crystal & space group & case & functional & result & experiment \\
\hline
RbCdMnCl5 & C2/c & - & r2SCAN+U+rVV10 & ΔE$_{hull}$ 52 meV/atom; density 3.16 g/cc & - \\
palladium germanide PdGe$_{2}$ & Fm$\bar{3}$m & - & r2SCAN meta-GGA & 4d orbital population per Pd atom (occupied states) 9.2; normalized first moment of the occupied Pd 4d projected density of states about E$_{F}$ -4.17 eV; 4s orbital population per Ge atom (occupied states) 1.5; normalized first moment of the occupied Ge 4s projected density of states about E$_{F}$ -8.46 eV; 4p orbital population per Ge atom (occupied states) 2.5; normalized first moment of the occupied Ge 4p projected density of states about E$_{F}$ -3.84 eV & - \\
Sr2InZrO6 & P21/c & - & r2SCAN meta-GGA & d(log moment)/d(log volume) 0.24; K 133 GPa & - \\
potassium yttrium chromium chloride KYCrCl$_{6}$ & C2/c & - & r2SCAN+U+rVV10 & m$_{h}$ at 16° to [100] 45 mₑ & - \\
sodium iron titanium oxide NaFeTi$_{3}$O$_{8}$ & Cm & - & HSE06 hybrid DFT & calculated min. direct gap 3.94 eV & - \\
Sr$_{2}$Pt$_{3}$CuZn$_{4}$ intermetallic & P$\bar{4}$m2 & - & r2SCAN meta-GGA & volume-normalized absorption cross section of a small nanosphere in water (400–700 nm) 23 μm²/μm³; volume-normalized absorption cross section of a small nanosphere in water (700–1350 nm) 5.0 μm²/μm³ & - \\
C$_{26}$H$_{39}$Cl$_{2}$N$_{2}$O$_{4}$Sc & C2 & - & r2SCAN+rVV10 shifted to the HSE06 gap & photon energy hν at the 1 per micron onset of direct absorption 4.43 eV; calculated onset energy in excess of the band gap E$_{g}$ 0.17 eV; photon energy hν at the 10 per micron onset of direct absorption 4.48 eV; α$_{direct}$ at λ = 589 nm 0.00 per μm; ideal solar conversion efficiency of a 0.5 micron thick PV cell without phonon-assisted absorption 0.0 % & - \\
Y$_{5}$Sc$_{4}$Rh$_{4}$ intermetallic & I4/m & - & r2SCAN meta-GGA & average Bader volume per Y atom 19.1 Å³; average Bader volume per Sc atom 14.3 Å³; average Bader volume per Rh atom 36.1 Å³ & - \\
AuNpN & P4/nmm & 237Np Mössbauer spectrum & r2SCAN meta-GGA & neptunium isomer shift referenced to NpAl$_{2}$ -10 mm/s & - \\
yttrium cobalt silicide YCo$_{2}$Si$_{4}$ & Pnma & - & r2SCAN meta-GGA & average Bader volume per Y atom 13.2 Å³; average Bader volume per Co atom 13.5 Å³; average Bader volume per Si atom 14.2 Å³ & - \\
terbium dysprosium chloride TbDyCl$_{3}$ & C2/m & - & r2SCAN+rVV10 & CBM effective mass 1.40 mₑ & - \\
YMgPd4 & F-43m & - & r2SCAN meta-GGA & R at λ = 450 nm 53 %; R at λ = 550 nm 66 %; R at λ = 633 nm 59 %; R at λ = 650 nm 59 % & - \\
rubidium terbium silver telluride RbTb$_{2}$Ag$_{3}$Te$_{5}$ & Cmcm & - & r2SCAN+rVV10 & mean atomic volume 30.2 Å³ per atom & volume = 30.29 Å³/atom (293 K, diffraction) \\
La2Ni4GaSb3 & P-4m2 & - & r2SCAN meta-GGA & mean Bader effective charge Q$_{B}$ of La 1.52 e; mean Bader effective charge Q$_{B}$ of Ni -0.44 e; mean Bader effective charge Q$_{B}$ of Ga -0.02 e; mean Bader effective charge Q$_{B}$ of Sb -0.42 e & - \\
Nb2Zn2Al & Cmmm & - & r2SCAN meta-GGA & L* 78; CIELAB a* 0.00; colour coordinate b* 1; chroma C* 1 & - \\
Fe$_{2}$Ti$_{3}$V(PO$_{4}$)$_{6}$ & P1 & - & r2SCAN+U & formation enthalpy -2.63 eV per atom & - \\